DFT results

According to HISS+SOC, monoclinic BeIn2SnAs2P2 (C2, monoclinic) (at 1 GPa) has a volume of 23 Å³ per atom.
According to hybrid DFT (HSE06), ZrV2C2 (Immm) (on the lattice of TiV2C2) has a density of states within about 0.2 eV of the Fermi level of 0.276 states/eV per atom.
Experimentally, SrAuBi (P63/mmc) has a volume of 28.80 Å³/atom (diffraction). At the PET-OMat-S (machine-learned potential) level, hexagonal SrAuBi (P-6m2, hexagonal) shows a volume of 31 Å³ per atom.
In the lab, BeSe (F-43m) shows a highest zone-centre phonon of 501 cm⁻¹ (film, Raman scattering). At the DFT-PBEsol level, tetragonal BeSe (P42/mnm, tetragonal) (+1% [001] uniaxial strain) (remark: without LO-TO splitting) shows a highest zone-center phonon of 563 cm⁻¹.
According to hybrid DFT (HSE06), tetragonal Fe2Al (I4/mcm, tetragonal) has a calculated band gap of 0.0 eV.
At the rMS-RPBEl level, tetragonal CoRh2Pt (I-4m2, tetragonal) shows a magnetic moment of 0.6 μB per atom.
At the DFT-PBEsol level, tetragonal K2Mg2PAs (P4mm, tetragonal) shows an electron effective mass of 0.17 electron masses.
At the DFT (r2SCAN) level, BeCdZnTe2Se (C2) shows a formation energy of -0.6 eV per atom.
At the SOGGA level, B2 AuMg (Pm-3m, cubic) (remark: without LO-TO splitting) shows a highest zone-center phonon of 215 cm⁻¹.
As measured, AlPS4 (P222) has a volume of 23.99 Å³/atom (diffraction). According to PET-OMAD-S (machine-learned potential), tetragonal AlPS4 (I-4, tetragonal) has a volume of 22 Å³ per atom.
At the MACE-MPA-0 (machine-learned potential) level, trigonal ScLaPt2Al2 (P-3m1, trigonal) (at 4 GPa) (remark: without LO-TO splitting) shows a highest zone-center phonon of 316 cm⁻¹.
Measurements on unstrained Cu2HgSnS4 (I-42m) find a band gap of 0.83 eV (powder, UV/Vis/NIR diffuse reflectance). At the HISS level, stannite Cu2HgSnS4 (+1% [110] uniaxial strain) shows a calculated smallest direct gap of 1.328 eV, an energy relative to the unstrained cell of 0.554 meV/atom and a uniaxial stress, positive in tension of 0.848 GPa.